Task: estimate the PBE+D3(BJ) result for PbSnPBi [R3m].
Answer: volume 37.3 Å³/atom

Q: What does Stillinger-Weber (force field) give for ordered Cd0.25Zn0.75S [P3m1] (under biaxial strain of -1.5% in the (0001) plane)?
A: The volume is 20.6 Å³/atom.

Q: What does Tersoff (force field) give for 4H-carborundum (under biaxial strain of +4.5% in the (0001) plane)?
A: The volume is 11.2 Å³/atom.
When unstrained SiC (R3m) is measured, the volume is 10.36 Å³/atom (diffraction).

Q: What does DFT (r2SCAN) give for cubic aluminium arsenide?
A: The volume is 22.9 Å³/atom.
Experimentally, it has a volume of 22.67 Å³/atom (diffraction).

Task: estimate the DFT (PBEsol) result for HgInGaSe4 [Aem2] (pressure: 2 GPa).
Answer: volume 25.2 Å³/atom

Task: estimate the PET-MAD-S 1.6 (machine-learned potential) result for PtBiSb [R3] (-1.5% biaxial strain in the (0001) plane).
Answer: volume 24.0 Å³/atom

Task: estimate the DFT (PBE) result for Ag3AuCu2Sn2 [Amm2].
Answer: volume 17.9 Å³/atom

Task: estimate the DFT (PBEsol) result for MgVO3 [Pm-3m].
Answer: volume 10.2 Å³/atom
When MgVO3 (Cmmm) is measured, the volume is 13.88 Å³/atom (diffraction).

Task: estimate the DFT (PBEsol) result for LaScB2O6 [R-3] (-1.5% axial strain in the [11-20] direction).
Answer: volume 11.7 Å³/atom

Task: estimate the DFT (PBEsol) result for CsGeI2Br [Pmmm] (under biaxial strain of +0.8% in the (001) plane).
Answer: volume 38.0 Å³/atom

Q: What does DFT (PBEsol) give for Ta3VO10 [Pm] (pressure: 5 GPa)?
A: The volume is 13.0 Å³/atom.

Q: What does DFT (PBEsol) give for Cs2AuBr4 [I4/mmm]?
A: The volume is 36.4 Å³/atom.

Task: estimate the PET-OMat-S (machine-learned potential) result for PtNi3SiGe3 [Pm] (under biaxial strain of -1.6% in the (001) plane).
Answer: volume 14.0 Å³/atom

Task: estimate the DFT (PBEsol) result for cobalt monogermanide [Pnma].
Answer: volume 12.7 Å³/atom

Task: estimate the DFT (PBEsol) result for ordered In0.5Ga0.5Sb [Pmmn].
Answer: volume 29.9 Å³/atom

Task: estimate the DFT (PBEsol) result for ordered NiGe0.5Si0.5 [P21] (under biaxial strain of +2.4% in the (001) plane).
Answer: volume 12.1 Å³/atom

Q: What does PBE+U give for Gd5Zn2Sn [I4/mcm]?
A: The volume is 27.5 Å³/atom.

Q: What does DFT (r2SCAN) give for ZnSnO2 [Imma] (at 2 GPa)?
A: The volume is 16.0 Å³/atom.

Q: What does DFT (r2SCAN) give for YGa2 [P6/mmm]?
A: The volume is 20.8 Å³/atom.
Experiment gives YGa2 (P6/mmm) a volume of 21.05 Å³/atom (diffraction).

Task: estimate the PET-OMat-S (machine-learned potential) result for Gd2SeP [R-3m] (under biaxial strain of +1.5% in the (0001) plane).
Answer: volume 24.7 Å³/atom

Task: estimate the DFT (PBE) result for ordered InAs0.5Sb0.5 [P3m1] (under biaxial strain of +2% in the (0001) plane).
Answer: volume 34.0 Å³/atom

Q: What does rigid-ion Morse (force field) give for gamma-dicobalt silicate?
A: The volume is 9.7 Å³/atom.
Experimentally, Co2SiO4 (Pnma) has a volume of 10.51 Å³/atom (55 K, diffraction).

Task: estimate the GFN1-xTB (tight binding) result for NbW2MoSe8 [Pmm2] (-1.2% axial strain in the [001] direction).
Answer: volume 18.5 Å³/atom

Q: What does DFT (r2SCAN) give for NiCu [P-6m2]?
A: The volume is 10.9 Å³/atom.

Q: What does spline MEAM (force field) give for elemental tantalum [Im-3m] (under biaxial strain of -2% in the (001) plane)?
A: The volume is 18.0 Å³/atom.
In experiments on unstrained Ta (Im-3m), the volume is 18.01 Å³/atom (diffraction).

Task: estimate the PET-OMAD-S (machine-learned potential) result for ZnGePAs [R3m].
Answer: volume 21.2 Å³/atom

Task: estimate the DFT (PBE) result for WMoSiN [Pmm2] (+2% axial strain in the [010] direction).
Answer: volume 13.1 Å³/atom

Task: estimate the DFT (PBE) result for tungsten diarsenide [C2/m] (under biaxial strain of -2.4% in the (010) plane).
Answer: volume 16.8 Å³/atom

Q: What does PBE+D3(BJ) give for MgSn2ZnO4 [P4/nmm] (at 1 GPa)?
A: The volume is 14.3 Å³/atom.

Task: estimate the PET-OMat-S (machine-learned potential) result for Sc5AlN6 [C2/m] (-1.5% biaxial strain in the (001) plane).
Answer: volume 10.8 Å³/atom

Task: estimate the DFT (PBE) result for calcite-type InBO3 [R-3c] (-1% biaxial strain in the (0001) plane).
Answer: volume 10.9 Å³/atom
When unstrained InBO3 (R-3c) is measured, the volume is 10.36 Å³/atom (296 K, diffraction).

Q: What does DFT-LDA give for fcc copper?
A: The volume is 11.1 Å³/atom.
When it is measured, the volume is 11.81 Å³/atom (diffraction).